## HB$_{4}$O$_{5}$F$_{3}$ in P1
DFT-r2SCAN results
mean atomic volume: 9.1 Å³ per atom

## T2-MgAl$_{2}$C$_{2}$
DFT-r2SCAN results
mean atomic volume: 11.4 Å³ per atom
experiment: volume = 11.49 Å³/atom (298 K, diffraction)

## lanthanum dichloride in I4/mmm
DFT-r2SCAN results
mean atomic volume: 26.3 Å³ per atom

## NaLi3FeH6 in R-3m
DFT-r2SCAN results
mean atomic volume: 9.3 Å³ per atom

## CsBa$_{2}$HfS$_{4}$Cl in I4/mcm
r2SCAN+rVV10 results
mean atomic volume: 30.1 Å³ per atom

## SrLa2ON2 in P3m1
r2SCAN+rVV10 results
mean atomic volume: 18.2 Å³ per atom

## Ba2SnI6 in P31m
r2SCAN+rVV10 results
mean atomic volume: 39.3 Å³ per atom

## RbCu4Se3 in Cmcm
r2SCAN+rVV10 results
mean atomic volume: 21.0 Å³ per atom

## RbB$_{2}$F$_{7}$ in C2
r2SCAN+rVV10 results
mean atomic volume: 13.4 Å³ per atom

## KHfSe$_{2}$ in R$\bar{3}$m
DFT-r2SCAN results
mean atomic volume: 25.0 Å³ per atom

## ThAuSn in P63/mmc
DFT-r2SCAN results
mean atomic volume: 25.3 Å³ per atom

## PbC4O4 in C2/m
r2SCAN+rVV10 results
mean atomic volume: 13.7 Å³ per atom

## NiAuZn in P4mm
DFT-r2SCAN results
mean atomic volume: 13.7 Å³ per atom

## LiBi$_{2}$SbO$_{6}$ in R3
DFT-HSE06 results
mean atomic volume: 13.6 Å³ per atom

## Nb$_{5}$Sb$_{4}$ in I4/m
vdW-DF3-opt2 results
mean atomic volume: 21.1 Å³ per atom
experiment: volume = 21.02 Å³/atom (diffraction)

## sodium zinc fluoride in R3c
DFT-r2SCAN results
mean atomic volume: 11.9 Å³ per atom
experiment: NaZnF3 (Pnma): volume = 11.72 Å³/atom (293 K, diffraction)